{"compound": "CaRhSi3", "space_group": "I4mm", "method": "PBEsol", "bulk elastic modulus [GPa]": 112}
{"compound": "tetragonal ordered In0.25Ga0.5Al0.25Sb", "space_group": "No. 82", "system": "+1% [110] uniaxial strain", "method": "PET-MAD-S 1.6 (machine-learned potential)", "lowest zone-center optical phonon frequency (negative if imaginary) [cm⁻¹]": 52.54}
{"compound": "tetragonal VTaCu6Se8", "space_group": "No. 115", "method": "PET-OMat-S (machine-learned potential)", "direction-averaged lattice contribution to the thermal conductivity at room temperature [W/m·K]": 4.660, "κ_lat ⊥ c at room temperature [W/m·K]": 4.606, "c-axis lattice thermal conductivity at room temperature [W/m·K]": 4.768, "average κL at room temperature (isotopically pure) [W/m·K]": 4.699}
{"compound": "rhombohedral ordered HgS0.2Se0.8", "space_group": "No. 160", "method": "PET-OMat-S (machine-learned potential)", "heat of formation [eV/atom]": -0.18}
{"compound": "trigonal InCaP", "space_group": "No. 156", "method": "HSE06", "remark": "doubtful: it includes the strain energy of another functional's geometry", "heat of formation [eV/atom]": -0.72}
{"compound": "monoclinic CdSrBa2S4", "space_group": "No. 10", "method": "PBEsol", "theoretical smallest valence-to-conduction band gap at the same k-point [eV]": 1.832}
{"compound": "tetragonal Sr2Se3", "space_group": "No. 109", "method": "PBEsol", "remark": "doubtful: the gap is so narrow that the bands may be inverted", "directionally averaged hole effective mass (harmonic mean) [m_0]": 0.714}
{"compound": "Cs3VO4", "space_group": "Imm2", "method": "HSE06", "lowest zone-center optical phonon frequency (negative if imaginary) [cm⁻¹]": 27.73}
{"compound": "α-ZrNBr", "method": "HSE06+D3(BJ)", "theoretical smallest valence-to-conduction band gap at the same k-point [eV]": 2.918}
{"compound": "AlB2-type MgB2", "method": "RPA@r2SCAN", "heat of formation [eV/atom]": -0.18, "measured": "formation enthalpy = -13.3 kcal/mol (298 K)"}
{"compound": "monoclinic Ga3PAsSb", "space_group": "No. 8", "system": "with the lattice vectors of In3PAsSb", "method": "HSE06", "theoretical band-gap energy [eV]": 0.00}
{"compound": "hexagonal AuHf4SiC2", "space_group": "No. 187", "method": "r2SCAN", "heat of formation [eV/atom]": -0.85}
{"compound": "hexagonal KBC", "space_group": "No. 187", "method": "LDA", "remark": "doubtful: the smearing may have much effect on the result; without LO-TO splitting", "highest-frequency Γ mode without LO–TO splitting [cm⁻¹]": 951}
{"compound": "Ba2ZrPbO6", "space_group": "Fm-3m", "system": "+1% uniaxial strain along [111], other dimensions held", "method": "r2SCAN", "energy difference ΔE with respect to the unstrained lattice [meV/atom]": 1.164, "σ (uniaxial, tension positive) [GPa]": 2.416}
{"compound": "monoclinic ordered K1.5Rb0.5GeAs2", "space_group": "No. 8", "system": "+1% [100] uniaxial strain", "method": "PBEsol", "remark": "without LO-TO splitting", "highest-frequency Γ mode without LO–TO splitting [cm⁻¹]": 269}
{"compound": "monoclinic Pb3GeSSe3", "space_group": "No. 8", "method": "PBEsol", "arithmetic mean of the Voigt and Reuss shear moduli [GPa]": 24.58, "E_VRH [GPa]": 62.37, "ν (Hill average)": 0.269, "longitudinal wave velocity of the polycrystalline aggregate [km/s]": 3.191, "transverse sound velocity vt of the polycrystalline aggregate [km/s]": 1.794}
{"compound": "tetragonal GaAg2BiS4", "space_group": "No. 82", "method": "PBEsol", "remark": "without LO-TO splitting", "highest-frequency Γ mode without LO–TO splitting [cm⁻¹]": 322}
{"compound": "tetragonal ordered Ga0.5Al0.5P", "space_group": "No. 115", "system": "under biaxial strain of +1% in the (001) plane", "method": "r2SCAN", "unit-cell parameter a [Å]": 3.903, "c-axis lattice parameter [Å]": 5.408, "density [g cm⁻³]": 3.199, "mean NN distance [Å]": 2.373, "shortest Ga–neighbor distance in the first coordination shell [Å]": 2.376, "largest Ga–ligand distance in the first coordination shell [Å]": 2.376}
{"compound": "cubic PbPd2Mn", "space_group": "No. 225", "method": "PBEsol", "theoretical band-gap energy [eV]": 0.00}
{"compound": "cassiterite (SnO2)", "method": "OFR2", "cell volume per atom [Å^3/atom]": 12.2, "measured": "volume = 11.92 Å³/atom (diffraction)"}
{"compound": "rhombohedral AgZn3Ba2", "space_group": "No. 166", "method": "HSE06", "remark": "doubtful: it includes the strain energy of another functional's geometry", "heat of formation [eV/atom]": -0.10}
{"compound": "cubic SnPdYLi", "space_group": "No. 216", "method": "r2SCAN", "CBM effective mass [m_0]": 0.53}
{"compound": "tetragonal Pt5Co", "space_group": "No. 123", "method": "EAM (force field)", "bulk elastic modulus [GPa]": 269}
{"compound": "orthorhombic ordered CdS0.25Se0.5Te0.25", "space_group": "No. 25", "method": "r2SCAN", "directionally averaged hole effective mass (harmonic mean) [m_0]": 0.257}